Relaxed structures from a DFT study of Ag on As's site in As2Te3 (C2/m)

They can include metastable forms and reference structures, such as a clean host or a free molecule. Learned potentials proposed many of the starting structures, and made any amorphous part.

A periodic cell (1 Ag, 19 As and 30 Te atoms, charge -1, atomic moments summing to 0.7 μB), relaxed in r2SCAN+rVV10:
50
Lattice="-0.8559 0 9.9521 7.3066 -10.0542 0.0239 7.3066 10.0542 0.0239" pbc="T T T"
Te 5.403 -6.074 0.358
Te 5.399 -1.999 0.377
Te 12.662 0 0.428
Te 5.393 1.997 0.37
Te 5.399 6.067 0.351
As 10.198 -4.044 1.444
As 2.829 -1.969 1.401
As 10.136 -0.001 1.354
As 2.826 1.963 1.397
As 10.201 4.041 1.44
Te 7.47 -4.075 2.734
Te 7.386 0 2.671
Te 7.469 4.069 2.731
Te 7.524 -8.021 2.846
Te 7.524 8.016 2.84
Te 3.704 -4.048 3.361
Te 10.893 -2.002 3.38
Te 3.679 -0.005 3.4
Te 10.893 2 3.38
Te 3.709 4.043 3.357
As 8.402 -2.009 4.165
As 8.401 2.005 4.166
As 8.578 -6.03 4.325
As 1.217 -0.005 4.277
As 8.572 6.021 4.32
As 5.317 -2.017 5.702
As 5.316 2.016 5.7
As 5.283 -6.027 5.762
As 12.598 -0.002 5.774
As 5.276 6.025 5.76
Te 10.12 -4.008 6.635
Te 2.842 -1.977 6.644
Te 10.121 -0.001 6.568
Te 2.839 1.97 6.634
Te 10.128 4.008 6.637
Te 6.417 -0.001 7.066
Te 6.298 -8.047 7.236
Te 6.319 -4.005 7.234
Te 6.312 4.003 7.233
Te 6.296 8.038 7.234
As 3.618 -4.019 8.62
As 10.87 -2 8.57
Ag 3.471 -0.001 8.584
As 10.873 1.998 8.568
As 3.609 4.016 8.614
Te 8.377 -6.07 9.618
Te 8.353 -2.027 9.596
Te 8.353 2.024 9.594
Te 8.381 6.065 9.614
Te 0.821 -0.004 9.818

A periodic cell (1 Ag, 39 As and 60 Te atoms, charge -1, atomic moments summing to 0.7 μB), relaxed in r2SCAN+rVV10:
100
Lattice="-14.6132 0 -0.0479 -6.4507 10.0542 -9.9761 -6.4507 -10.0542 -9.9761" pbc="T T T"
Te -14.792 0.002 -19.645
As -17.339 0.015 -18.573
Te -19.931 0.013 -17.125
Te -12.61 -2.001 -17.022
Te -12.618 2.016 -17.036
Te -23.704 0.001 -16.658
Te -16.421 -2.008 -16.636
Te -16.414 2.009 -16.641
As -18.858 -1.978 -15.597
As -18.847 2.01 -15.6
As -11.504 -3.984 -15.5
As -11.501 0.011 -15.518
As -11.529 4.015 -15.528
As -22.351 -2.029 -14.457
As -15.11 -4.038 -14.375
As -22.34 2.007 -14.449
As -15.097 4.008 -14.369
As -15.04 -0.011 -14.324
Te -10.164 -1.976 -13.366
Te -17.508 -0.002 -13.365
Te -10.238 -6.034 -13.338
Te -17.536 -3.997 -13.328
Te -10.157 1.975 -13.341
Te -17.528 3.999 -13.333
Te -10.234 6.027 -13.323
Te -21.227 -0.011 -13.009
Te -14.022 -6.031 -12.858
Te -21.31 -4.016 -12.882
Te -21.289 3.998 -12.888
Te -14.016 6.012 -12.853
Te -13.999 -2.022 -12.823
Te -13.992 1.999 -12.82
As -9.317 -8.046 -11.382
As -16.631 -6.027 -11.398
As -16.635 -2.015 -11.386
Ag -9.353 0.005 -11.415
As -16.63 1.99 -11.386
As -16.626 5.999 -11.391
As -9.323 8.016 -11.378
As -9.299 -4 -11.347
As -9.283 3.986 -11.325
Te -11.857 -8.025 -10.303
Te -19.171 -6.033 -10.33
Te -11.86 -3.991 -10.303
Te -19.196 -2 -10.344
Te -19.188 2.01 -10.336
Te -11.843 3.991 -10.303
Te -19.169 6.03 -10.324
Te -11.859 8.025 -10.293
Te -12.024 0.009 -10.176
Te -15.66 -8.036 -9.671
Te -8.347 -6.019 -9.659
Te -15.666 -4.01 -9.659
Te -8.385 -2 -9.655
Te -15.66 4.002 -9.661
Te -15.657 8.035 -9.669
Te -15.679 -0.003 -9.623
Te -8.366 2.013 -9.636
Te -8.344 6.035 -9.639
As -18.207 -8.034 -8.593
As -10.88 -6.001 -8.555
As -18.22 -3.996 -8.593
As -10.943 -1.952 -8.594
As -18.215 0.014 -8.607
As -10.927 1.973 -8.588
As -18.22 4.023 -8.584
As -18.204 8.052 -8.587
As -10.883 6.031 -8.543
Te -13.477 -6.019 -7.113
Te -6.214 -4.018 -7.086
Te -13.51 -2.02 -7.075
Te -6.236 0.011 -7.074
Te -13.503 2.038 -7.079
Te -6.194 4.043 -7.071
Te -13.475 6.039 -7.113
Te -17.278 -6.022 -6.67
Te -17.314 -2.01 -6.661
Te -17.302 2.003 -6.663
Te -17.266 6.023 -6.668
Te -9.961 -4.026 -6.604
Te -9.968 -0.004 -6.626
Te -9.96 4.029 -6.596
As -12.399 -4.02 -5.58
As -5.142 -2 -5.586
As -12.405 0.011 -5.6
As -5.126 2.031 -5.576
As -12.396 4.038 -5.579
As -15.95 -4.044 -4.393
As -8.649 -2.025 -4.378
As -15.962 -0.016 -4.397
As -8.65 2 -4.383
As -15.953 4.02 -4.402
Te -11.085 -2.018 -3.354
Te -11.087 2.018 -3.359
Te -3.79 -0.002 -3.34
Te -14.875 -2.023 -2.889
Te -7.568 -0.009 -2.859
Te -14.879 2.003 -2.896
As -10.165 -0.013 -1.416
Te -12.715 -0.004 -0.341

The host's own cell (As2Te3), relaxed in HSE06 with the lattice held:
{"group": "C2/m", "cell": {"a": 14.613, "b": 4.022, "c": 9.989, "beta": 94.73}, "sites": [["As", "4i", 0.1172, 0, 0.4353], ["As", "4i", 0.2063, 0.5, 0.1415], ["Te", "4i", 0.0355, 0.5, 0.2868], ["Te", "4i", 0.1298, 0, 0.9698], ["Te", "4i", 0.2223, 0.5, 0.6644]]}

A periodic cell (1 Ag, 19 As and 30 Te atoms), relaxed in HSE06:
50
Lattice="-0.8559 0 9.9521 7.3066 -10.0542 0.0239 7.3066 10.0542 0.0239" pbc="T T T"
Te 5.394 -6.063 0.344
Te 5.392 6.054 0.337
Te 5.345 -1.989 0.383
Te 12.64 0 0.383
Te 5.336 1.987 0.378
As 10.149 0.001 1.349
As 10.225 -4.02 1.449
As 2.771 -1.967 1.402
As 2.764 1.958 1.399
As 10.221 4.018 1.44
Te 7.476 -4.033 2.703
Te 7.412 -0.003 2.691
Te 7.469 4.026 2.694
Te 7.512 -8.004 2.811
Te 7.514 7.999 2.796
Te 3.674 -4.026 3.322
Te 3.683 4.019 3.328
Te 10.899 -2.018 3.396
Te 3.603 -0.009 3.408
Te 10.893 2.019 3.398
As 8.423 -1.997 4.157
As 1.158 -0.007 4.232
As 8.416 1.992 4.154
As 8.562 -6.012 4.267
As 8.551 6.002 4.254
As 5.357 -2.016 5.728
As 5.365 2.015 5.721
As 5.289 -6.008 5.794
As 12.629 0.001 5.801
As 5.277 6.008 5.786
Te 10.127 -4.034 6.649
Te 10.155 0 6.562
Te 10.139 4.037 6.649
Te 2.906 -1.905 6.689
Te 2.909 1.898 6.67
Te 6.462 -0.002 7.053
Te 6.296 -8.032 7.244
Te 6.29 8.028 7.238
Te 6.311 -4.002 7.27
Te 6.306 4.005 7.263
As 3.595 -4.027 8.614
As 10.881 -2.004 8.564
Ag 3.507 -0.001 8.617
As 10.883 2.001 8.562
As 3.585 4.024 8.606
Te 8.38 -6.057 9.641
Te 8.396 -2.021 9.621
Te 8.395 2.014 9.612
Te 8.382 6.051 9.633
Te 0.772 -0.004 9.832

A periodic cell (1 Ag, 19 As and 30 Te atoms, charge -1, net moment 1 μB), relaxed in HSE06:
50
Lattice="-0.8559 0 9.9521 7.3066 -10.0542 0.0239 7.3066 10.0542 0.0239" pbc="T T T"
Te 5.375 -6.103 0.375
Te 5.489 -2.193 0.384
Te 5.48 2.189 0.381
Te 5.371 6.096 0.373
Te 12.669 -0.002 0.471
As 2.985 -2.05 1.395
As 10.156 -0.001 1.43
As 2.973 2.049 1.394
As 10.064 -3.945 1.462
As 10.07 3.942 1.455
Te 7.382 -0.006 2.564
Te 7.517 -4.076 2.749
Te 7.508 4.064 2.74
Te 7.653 -8.041 2.938
Te 7.66 8.04 2.934
Te 3.87 -0.001 3.348
Te 3.807 -4.112 3.414
Te 10.803 -1.969 3.415
Te 10.799 1.971 3.419
Te 3.801 4.114 3.414
As 8.298 -1.992 4.131
As 8.293 1.986 4.128
As 1.424 0.001 4.311
As 8.766 -6.225 4.536
As 8.769 6.223 4.53
As 5.011 -2.091 5.444
As 5.001 2.097 5.434
As 5.243 -6.056 5.754
As 5.235 6.056 5.752
As 12.714 -0.003 5.871
Te 2.586 -2.092 6.44
Te 2.582 2.088 6.434
Te 10.234 -0.003 6.599
Te 10.104 -3.94 6.662
Te 10.113 3.939 6.664
Te 5.889 0.002 6.939
Te 6.192 -3.969 7.07
Te 6.182 3.968 7.067
Te 6.312 -8.021 7.317
Te 6.31 8.013 7.317
As 10.887 -1.978 8.619
As 10.892 1.976 8.613
As 3.649 -4.167 8.676
Ag 3.836 -0.008 8.698
As 3.637 4.166 8.671
Te 8.369 -2 9.602
Te 8.373 2.003 9.601
Te 8.411 -6.03 9.688
Te 1.262 -0.001 9.722
Te 8.419 6.028 9.684

A periodic cell (1 Ag, 19 As and 30 Te atoms, charge -2), relaxed in HSE06 with forces of up to 0.11 eV/Å left:
50
Lattice="-0.8559 0 9.9521 7.3066 -10.0542 0.0239 7.3066 10.0542 0.0239" pbc="T T T"
Te 5.379 -6.106 0.364
Te 5.408 -2.141 0.355
Te 5.404 2.143 0.36
Te 5.376 6.11 0.37
Te 12.622 0.002 0.462
As 2.876 -1.997 1.36
As 10.096 0 1.351
As 2.873 1.993 1.359
As 10.049 -3.97 1.499
As 10.053 3.97 1.493
Te 7.345 0.002 2.526
Te 7.533 -4.077 2.725
Te 7.536 4.078 2.724
Te 7.636 -8.022 2.962
Te 7.639 8.018 2.961
Te 3.787 -4.114 3.339
Te 3.839 -0.001 3.282
Te 3.782 4.116 3.34
Te 10.787 -1.94 3.36
Te 10.792 1.941 3.356
As 8.286 -1.974 4.092
As 8.29 1.977 4.091
As 1.422 -0.002 4.312
As 8.804 -6.228 4.561
As 8.808 6.223 4.56
As 5.067 -2.079 5.447
As 5.065 2.084 5.446
As 5.307 -6.056 5.781
As 5.306 6.054 5.783
As 12.784 -0.003 5.888
Te 2.625 -2.067 6.404
Te 2.623 2.066 6.404
Te 10.293 -0.002 6.534
Te 10.153 -3.923 6.585
Te 10.156 3.922 6.583
Te 5.827 0.003 6.973
Te 6.244 -3.934 7.067
Te 6.24 3.932 7.069
Te 6.377 -8.012 7.338
Te 6.381 8.008 7.339
As 10.868 -1.994 8.589
As 10.87 1.99 8.585
As 3.653 -4.146 8.706
Ag 3.656 0.001 8.722
As 3.65 4.148 8.714
Te 8.359 -2.008 9.519
Te 8.36 2.009 9.52
Te 8.406 6.02 9.649
Te 8.402 -6.021 9.653
Te 1.003 -0.003 9.736

A periodic cell (1 Ag, 19 As and 30 Te atoms, charge +1, net moment 1 μB), relaxed in HSE06 with forces of up to 0.10 eV/Å left:
50
Lattice="-0.8559 0 9.9521 7.3066 -10.0542 0.0239 7.3066 10.0542 0.0239" pbc="T T T"
Te 5.358 -6.115 0.422
Te 5.494 2.096 0.381
Te 5.352 6.09 0.432
Te 12.724 0.012 0.548
Te 5.631 -2.168 0.557
As 10.096 -3.85 1.361
As 3 2.015 1.431
As 2.955 -2.102 1.513
As 10.209 0.031 1.491
As 10.046 3.908 1.475
Te 7.145 -3.72 2.356
Te 7.319 0.127 2.489
Te 7.393 4.017 2.649
Te 7.643 8.018 2.849
Te 7.641 -8.05 2.917
Te 3.7 -4.146 3.438
Te 3.792 -0.016 3.381
Te 10.644 -1.995 3.528
Te 10.75 1.983 3.526
Te 3.866 4.057 3.455
As 8.095 -1.877 4.019
As 8.205 2.014 4.132
As 1.332 -0.034 4.275
As 8.801 -6.3 4.53
As 8.677 6.23 4.537
As 5.015 -2.147 5.45
As 5.014 2.148 5.37
As 5.35 -6.103 5.778
As 5.312 6.063 5.761
As 12.848 0.003 5.887
Te 2.542 -2.146 6.406
Te 2.536 2.131 6.391
Te 10.349 -0.013 6.614
Te 10.182 -3.93 6.711
Te 10.194 3.937 6.725
Te 5.764 -0.06 6.982
Te 6.216 3.95 7.033
Te 6.233 -3.992 7.057
Te 6.418 8.007 7.324
Te 6.416 -8.013 7.358
Ag 3.585 0.023 8.514
As 3.608 -4.299 8.631
As 11.009 -1.934 8.596
As 10.965 1.912 8.646
As 3.624 4.212 8.633
Te 8.492 -1.941 9.569
Te 8.44 1.94 9.598
Te 8.441 -6.01 9.671
Te 8.425 5.971 9.709
Te 1.226 -0.035 9.789

A periodic cell (1 Ag, 19 As and 30 Te atoms, net moment 2 μB), relaxed in HSE06:
50
Lattice="-0.8559 0 9.9521 7.3066 -10.0542 0.0239 7.3066 10.0542 0.0239" pbc="T T T"
Te 5.376 -6.063 0.368
Te 5.428 -2.082 0.39
Te 5.427 2.077 0.384
Te 5.375 6.063 0.369
Te 12.714 0.002 0.471
As 10.14 -3.935 1.417
As 2.901 -2.041 1.438
As 10.206 0.007 1.417
As 2.908 2.032 1.446
As 10.148 3.944 1.416
Te 7.386 0.002 2.555
Te 7.459 -4.033 2.695
Te 7.454 4.036 2.695
Te 7.608 -8.027 2.913
Te 7.603 8.023 2.902
Te 3.749 -4.101 3.384
Te 10.823 -1.984 3.437
Te 3.778 -0.007 3.377
Te 10.827 1.985 3.434
Te 3.763 4.096 3.398
As 8.316 -1.971 4.114
As 8.319 1.974 4.112
As 1.348 -0.006 4.326
As 8.662 -6.087 4.391
As 8.645 6.069 4.37
As 5.038 -2.103 5.504
As 5.021 2.106 5.479
As 5.336 -6.057 5.809
As 5.327 6.058 5.803
As 12.791 -0.001 5.903
Te 2.602 -2.115 6.49
Te 2.587 2.114 6.478
Te 10.302 0 6.594
Te 10.177 -3.953 6.666
Te 10.184 3.953 6.66
Te 5.819 0.002 7.019
Te 6.232 -3.947 7.133
Te 6.222 3.941 7.114
Te 6.375 -8.012 7.363
Te 6.372 8.009 7.362
Ag 3.49 -0.001 8.499
As 3.617 -4.119 8.629
As 10.942 -1.975 8.595
As 10.939 1.975 8.591
As 3.614 4.124 8.636
Te 8.426 -1.986 9.596
Te 8.424 1.981 9.588
Te 8.411 -6.023 9.681
Te 8.408 6.018 9.669
Te 1.042 0.002 9.815

The host's own cell (As2Te3), relaxed in DD-RSH-CAM with the lattice held:
{"group": "C2/m", "cell": {"a": 14.613, "b": 4.022, "c": 9.989, "beta": 94.73}, "sites": [["As", "4i", 0.1187, 0, 0.4391], ["As", "4i", 0.2051, 0.5, 0.1418], ["Te", "4i", 0.0362, 0.5, 0.2879], ["Te", "4i", 0.1288, 0, 0.9696], ["Te", "4i", 0.2206, 0.5, 0.6638]]}

A periodic cell (1 Ag, 19 As and 30 Te atoms), relaxed in DD-RSH-CAM:
50
Lattice="-0.8559 0 9.9521 7.3066 -10.0542 0.0239 7.3066 10.0542 0.0239" pbc="T T T"
Te 5.408 -6.072 0.342
Te 5.404 6.062 0.333
Te 5.385 -2.025 0.433
Te 12.652 0.001 0.403
Te 5.374 2.024 0.427
As 10.133 0.001 1.349
As 10.213 -4.025 1.442
As 2.771 -1.977 1.404
As 2.763 1.968 1.4
As 10.209 4.021 1.432
Te 7.472 -4.036 2.699
Te 7.4 -0.004 2.68
Te 7.464 4.028 2.69
Te 7.509 -8 2.819
Te 7.513 7.995 2.801
Te 3.684 -4.016 3.314
Te 3.694 4.008 3.321
Te 10.903 -2.014 3.401
Te 3.61 -0.009 3.409
Te 10.895 2.017 3.405
As 8.41 -1.995 4.168
As 8.402 1.989 4.165
As 8.568 -6.015 4.296
As 1.152 -0.007 4.254
As 8.556 6.004 4.281
As 5.352 -2.015 5.714
As 5.361 2.015 5.707
As 5.288 -6.007 5.778
As 12.64 0.001 5.788
As 5.275 6.008 5.768
Te 10.151 0 6.545
Te 10.12 -4.029 6.65
Te 2.878 1.927 6.631
Te 2.875 -1.933 6.655
Te 10.134 4.033 6.651
Te 6.444 -0.001 7.075
Te 6.303 -8.027 7.247
Te 6.298 8.022 7.239
Te 6.309 -4.003 7.275
Te 6.303 4.007 7.267
As 3.61 -4.018 8.609
As 10.897 -1.995 8.563
Ag 3.53 0 8.625
As 10.899 1.993 8.562
As 3.597 4.015 8.599
Te 8.366 -6.052 9.626
Te 8.382 -2.027 9.612
Te 8.38 2.019 9.601
Te 8.368 6.047 9.617
Te 0.773 -0.006 9.818

A periodic cell (1 Ag, 19 As and 30 Te atoms, charge -1, net moment 1 μB), relaxed in DD-RSH-CAM:
50
Lattice="-0.8559 0 9.9521 7.3066 -10.0542 0.0239 7.3066 10.0542 0.0239" pbc="T T T"
Te 5.387 -6.11 0.382
Te 5.508 -2.194 0.401
Te 5.5 2.195 0.402
Te 5.382 6.104 0.379
Te 12.685 -0.001 0.483
As 2.973 -2.051 1.399
As 10.144 -0.001 1.433
As 2.961 2.05 1.398
As 10.064 3.944 1.449
As 10.058 -3.947 1.456
Te 7.376 -0.006 2.558
Te 7.5 -4.092 2.747
Te 7.492 4.08 2.737
Te 7.652 -8.035 2.931
Te 7.659 8.034 2.926
Te 3.816 -4.113 3.42
Te 10.806 -1.974 3.426
Te 3.886 -0.002 3.352
Te 10.801 1.976 3.43
Te 3.81 4.114 3.42
As 8.287 -2.001 4.143
As 8.281 1.995 4.139
As 1.427 0.001 4.33
As 8.756 -6.211 4.543
As 8.76 6.209 4.537
As 5.004 -2.08 5.429
As 4.994 2.086 5.419
As 5.246 -6.045 5.741
As 5.238 6.045 5.738
As 12.728 -0.004 5.868
Te 2.563 2.079 6.445
Te 2.566 -2.084 6.45
Te 10.232 -0.003 6.585
Te 10.097 -3.947 6.66
Te 10.107 3.946 6.662
Te 5.927 0.002 6.928
Te 6.197 -3.961 7.076
Te 6.187 3.961 7.072
Te 6.321 -8.015 7.326
Te 6.319 8.006 7.325
As 10.902 -1.972 8.615
As 10.907 1.97 8.609
As 3.666 -4.161 8.665
Ag 3.84 -0.006 8.695
As 3.654 4.159 8.66
Te 8.356 -1.993 9.592
Te 8.36 1.996 9.59
Te 8.4 -6.031 9.673
Te 1.236 -0.002 9.722
Te 8.408 6.028 9.67

A periodic cell (1 Ag, 19 As and 30 Te atoms, charge -2), relaxed in DD-RSH-CAM:
50
Lattice="-0.8559 0 9.9521 7.3066 -10.0542 0.0239 7.3066 10.0542 0.0239" pbc="T T T"
Te 5.393 -6.112 0.362
Te 5.431 -2.147 0.372
Te 5.428 2.149 0.376
Te 5.39 6.116 0.37
Te 12.64 0.002 0.468
As 2.869 -2.01 1.364
As 10.087 0.001 1.367
As 2.866 2.005 1.364
As 10.062 -3.971 1.482
As 10.067 3.97 1.475
Te 7.341 0.002 2.527
Te 7.521 -4.098 2.725
Te 7.522 4.099 2.725
Te 7.632 -8.018 2.96
Te 7.637 8.013 2.959
Te 3.797 -4.105 3.348
Te 3.853 -0.001 3.292
Te 3.793 4.106 3.349
Te 10.796 -1.947 3.374
Te 10.802 1.947 3.371
As 8.283 -1.986 4.099
As 8.289 1.989 4.096
As 1.429 -0.001 4.34
As 8.785 -6.192 4.548
As 8.789 6.187 4.549
As 5.056 -2.066 5.433
As 5.054 2.072 5.431
As 5.311 -6.048 5.759
As 5.31 6.047 5.76
As 12.794 -0.003 5.89
Te 2.608 -2.076 6.409
Te 2.606 2.076 6.409
Te 10.286 -0.002 6.533
Te 10.15 -3.936 6.586
Te 10.152 3.935 6.583
Te 5.895 0.002 6.948
Te 6.235 -3.929 7.077
Te 6.231 3.928 7.079
Te 6.369 -8.003 7.353
Te 6.372 7.998 7.353
As 10.879 -1.981 8.594
As 10.88 1.978 8.59
As 3.66 -4.134 8.689
Ag 3.649 0.001 8.683
As 3.658 4.136 8.698
Te 8.343 -2.013 9.528
Te 8.344 2.014 9.528
Te 8.389 -6.019 9.636
Te 8.392 6.018 9.63
Te 0.968 -0.002 9.756

A periodic cell (1 Ag, 19 As and 30 Te atoms, charge +1, net moment 1 μB), relaxed in DD-RSH-CAM:
50
Lattice="-0.8559 0 9.9521 7.3066 -10.0542 0.0239 7.3066 10.0542 0.0239" pbc="T T T"
Te 5.373 -6.122 0.421
Te 5.519 2.119 0.404
Te 5.375 6.104 0.428
Te 5.616 -2.161 0.528
Te 12.73 0.008 0.558
As 10.095 -3.862 1.367
As 2.969 2.059 1.438
As 2.906 -2.113 1.485
As 10.186 0.016 1.472
As 10.056 3.897 1.457
Te 7.155 -3.763 2.353
Te 7.291 0.12 2.456
Te 7.383 4.025 2.632
Te 7.65 -8.035 2.914
Te 7.631 8.011 2.853
Te 3.715 -4.141 3.434
Te 3.821 -0.014 3.391
Te 3.853 4.077 3.429
Te 10.625 -2.001 3.543
Te 10.731 1.986 3.528
As 8.06 -1.891 4.019
As 8.171 2.005 4.127
As 1.35 -0.035 4.307
As 8.794 -6.271 4.538
As 8.651 6.169 4.503
As 4.978 -2.121 5.414
As 5 2.092 5.368
As 5.384 -6.103 5.795
As 5.389 6.061 5.792
As 12.917 0.002 5.916
Te 2.509 -2.143 6.418
Te 2.517 2.14 6.399
Te 10.394 -0.007 6.571
Te 10.224 -3.936 6.686
Te 10.21 3.936 6.708
Te 5.748 -0.038 6.997
Te 6.223 -3.966 7.075
Te 6.232 3.925 7.071
Te 6.439 -8.003 7.419
Te 6.454 8.003 7.401
Ag 3.533 0.034 8.53
As 3.642 -4.265 8.622
As 11.026 -1.934 8.594
As 10.977 1.917 8.631
As 3.671 4.196 8.619
Te 8.481 -1.944 9.548
Te 8.427 1.929 9.576
Te 8.441 -6.01 9.657
Te 8.411 5.972 9.692
Te 1.145 -0.026 9.806

A periodic cell (1 Ag, 19 As and 30 Te atoms, net moment 2 μB), relaxed in DD-RSH-CAM:
50
Lattice="-0.8559 0 9.9521 7.3066 -10.0542 0.0239 7.3066 10.0542 0.0239" pbc="T T T"
Te 5.391 -6.078 0.373
Te 5.461 -2.091 0.416
Te 5.457 2.084 0.411
Te 5.39 6.078 0.373
Te 12.73 0.002 0.496
As 10.119 -3.93 1.413
As 2.889 -2.051 1.446
As 10.195 0.007 1.417
As 10.127 3.939 1.415
As 2.896 2.044 1.456
Te 7.368 0.005 2.526
Te 7.442 -4.041 2.683
Te 7.439 4.043 2.684
Te 7.616 -8.021 2.908
Te 7.61 8.018 2.9
Te 3.759 -4.113 3.38
Te 3.8 -0.007 3.378
Te 3.772 4.109 3.393
Te 10.811 -1.986 3.457
Te 10.815 1.986 3.453
As 8.279 -1.972 4.113
As 8.284 1.976 4.116
As 1.356 -0.005 4.339
As 8.672 -6.111 4.428
As 8.656 6.093 4.408
As 5.014 -2.085 5.476
As 4.997 2.088 5.452
As 5.348 -6.045 5.796
As 5.338 6.044 5.791
As 12.829 -0.002 5.88
Te 2.556 -2.113 6.477
Te 2.544 2.111 6.469
Te 10.328 -0.001 6.572
Te 10.179 -3.958 6.671
Te 10.186 3.959 6.667
Te 5.798 0.002 7.024
Te 6.232 -3.93 7.127
Te 6.221 3.923 7.109
Te 6.389 -8.007 7.368
Te 6.39 8.003 7.364
Ag 3.482 -0.002 8.526
As 3.652 -4.117 8.636
As 10.961 -1.969 8.592
As 10.957 1.969 8.588
As 3.647 4.122 8.642
Te 8.421 -1.971 9.574
Te 8.418 1.968 9.565
Te 8.405 -6.022 9.673
Te 8.406 6.014 9.66
Te 1.027 0.004 9.814

A periodic cell (20 As and 30 Te atoms), relaxed in HSE06:
50
Lattice="-0.8559 0 9.9521 7.3066 -10.0542 0.0239 7.3066 10.0542 0.0239" pbc="T T T"
Te 5.35 -6.034 0.311
Te 5.339 -2.013 0.294
Te 12.639 0.005 0.34
Te 5.324 2.018 0.294
Te 5.337 6.044 0.301
As 10.171 -3.993 1.417
As 2.857 -2.026 1.368
As 10.131 0.016 1.356
As 2.837 2.018 1.368
As 10.175 4.013 1.393
Te 7.45 0.001 2.693
Te 7.478 4.038 2.697
Te 7.516 -8.037 2.796
Te 7.499 -4.028 2.761
Te 7.507 8.05 2.76
Te 3.641 -4.041 3.325
Te 3.681 -0.006 3.341
Te 3.68 4.042 3.326
Te 10.925 -1.993 3.351
Te 10.9 2.014 3.356
As 8.553 -6.031 4.24
As 8.471 -1.99 4.189
As 1.239 -0.005 4.211
As 8.437 2.012 4.159
As 8.496 6.023 4.192
As 5.23 -6.036 5.746
As 5.174 -2.001 5.717
As 5.156 2.012 5.716
As 5.188 6.037 5.735
As 12.566 0.001 5.793
Te 10.035 -4.003 6.592
Te 2.725 -2.028 6.565
Te 10.097 0.01 6.567
Te 2.706 2.02 6.565
Te 10.076 4.012 6.586
Te 6.242 -8.033 7.238
Te 6.208 -4.007 7.192
Te 6.184 0.008 7.179
Te 6.176 4.021 7.185
Te 6.219 8.026 7.229
As 3.527 -4.038 8.518
As 3.502 4.027 8.535
As 10.837 -1.992 8.562
As 3.525 -0.006 8.553
As 10.854 2.01 8.56
Te 8.336 -6.033 9.643
Te 8.347 -2.007 9.612
Te 1.039 -0.004 9.618
Te 8.352 2.021 9.592
Te 8.356 6.033 9.62
